Simulation summary

BiSbAs2O10 (P-1), -2% biaxial strain in the (100) plane | DFT-PBE | volume: 14.4 Å³/atom
ScGe2SbS5, two-dimensional crystal, +1.5% biaxial strain in its plane | PBEsol+SOC | theoretical smallest direct gap: 0.697 eV
Ag2HgI4 (I-4), +1.2% biaxial strain in the (001) plane | DFT-PBEsol | lowest optical phonon at the zone centre (negative if imaginary): 27.97 cm⁻¹
ZnCd2WN4 (Pc), +1.5% biaxial strain in the (001) plane, other dimensions held | GLLB-SC | mean electron mass: 0.69 m_e
In2AlP2As (P3m1) | DFT-PBE | theoretical band gap: 0.46 eV
In2NP (P-6m2) | PBE+D3(BJ) | density: 4.694 g/cm³ | mean distance to the nearest neighbour: 2.296 Å | lattice constant a: 3.977 Å | lattice constant c: 7.093 Å | mean distance from the In site to its 3 nearest neighbours: 2.296 Å
NiSnI6 (R3) | DFT (LDA) (remark: without LO-TO splitting) | top optical phonon: 176 cm-1
SnSiO4 (Cmmm), -0.5% biaxial strain in the (001) plane | PET-OMAD-S (machine-learned potential) | volume: 9.9 Å³/atom
SbGaSe2Te, two-dimensional crystal, +0.5% biaxial strain in its plane | DFT (LDA) (remark: doubtful) | ionization energy: 4.63 eV
Hf3Zr2S10 (hafnium zirconium sulfide) (P-3m1) | MACE-MPA-0+D3(BJ) (machine-learned potential) | energy of formation: -1.67 eV/atom
rock-salt InN (Fm-3m), +0.75% uniaxial strain along [001] | GFN1-xTB (tight binding) (remark: without LO-TO splitting) | top optical phonon: 260 cm-1; vs experiment: InN (F-43m): highest zone-centre phonon = 457 cm⁻¹ (film, Raman scattering)
ZrNbO4 (P-4m2) | DFT-PBE | density of states within about 0.2 eV of the Fermi level: 0.653 states/eV per atom
Pb3ZrTi2O9 (P4mm), +2.25% biaxial strain in the (001) plane | DFT-PBE | theoretical smallest direct gap: 2.282 eV
AlGaBN3 (P3m1) | PBE0 | theoretical smallest direct gap: 5.307 eV
MgIn2TiO6 (magnesium indium titanium oxide) (P4/mmm) | MACE-MPA-0 (machine-learned potential) (remark: without LO-TO splitting) | top optical phonon: 749 cm-1
Ge3Sb2Se3Te3 (C2/m) | DFT-r2SCAN (remark: doubtful: it includes the strain energy of another functional's geometry) | energy of formation: -0.04 eV/atom
hafnium disulfide, two-dimensional crystal | DFT-r2SCAN | electron affinity: 5.08 eV
BeCdHgSe3 (beryllium cadmium mercury selenide) (P3m1) | PET-OMat-S (machine-learned potential) | energy of formation: -0.42 eV/atom
ZrTiSe4 (P-3m1), on the lattice of ZrTiS4 | PBE+D3(BJ) | mean distance to the nearest neighbour: 2.577 Å | mean distance from the Se site to its 3 nearest neighbours: 2.577 Å
rutile HfO2 (P42/mnm), +3.6% biaxial strain in the (001) plane | DFT (LDA) | energy relative to the unstrained cell: 36.89 meV/atom | mean in-plane stress, positive in tension: 13.05 GPa
rock-salt sodium chloride | PET-MAD-S 1.6 (machine-learned potential) (remark: without LO-TO splitting) | top optical phonon: 173 cm-1; vs experiment: NaCl (Fm-3m): highest zone-centre phonon = 164 cm⁻¹ (film, far-infrared transmission)
Co2HfSi2 (cobalt hafnium silicide) (I4/mmm) | WC | volume: 13.0 Å³/atom
GaB3P4 (P-43m) | PET-MAD-S 1.6 (machine-learned potential) (remark: without LO-TO splitting) | top optical phonon: 721 cm-1
La2RuAlO6 (lanthanum ruthenium aluminum oxide) (I4/m) | DFT-PBEsol | density of states within about 0.2 eV of the Fermi level: 0.432 states/eV per atom | spin polarisation near the Fermi level: -84.36 % | largest spin moment on one atom: 0.541 μB
SnGe2N4 (Pm), -2.25% uniaxial strain along [100], other dimensions held | DFT-PBE | mean electron mass: 0.19 m_e
AgZn2GaO4 (P2/m) | HSE06@PBE | theoretical smallest direct gap: 2.516 eV
Co-Al compound CoAl2 (P-3m1) | SevenNet-0 (machine-learned potential) | bulk modulus: 173 GPa
CuTiO2 (copper titanium oxide) (R-3m) | CHGNet 0.3.0 (machine-learned potential) | volume: 11.6 Å³/atom
copper metavanadate (P-1), -0.75% biaxial strain in the (010) plane | DFT-PBEsol | largest spin moment on one atom: 0.555 μB | energy relative to the unstrained cell: 1.368 meV/atom; vs experiment: unstrained CuV2O6 (triclinic, P-1): ordered moment = 0.72 μB (for Cu, 0 K, powder neutron diffraction with NMR extrapolation)
HfTiNbN3 (hafnium titanium niobium nitride) (Imm2), +3% shear strain between [010] and [100] | DFT-PBE | density of states within about 0.2 eV of the Fermi level: 0.361 states/eV per atom
Zr-Pt compound Zr3Pt (P63/mmc) | DFT-r2SCAN | theoretical band gap: 0.00 eV
NbTaInYO8 (P2) | HSEsol | theoretical smallest direct gap: 4.971 eV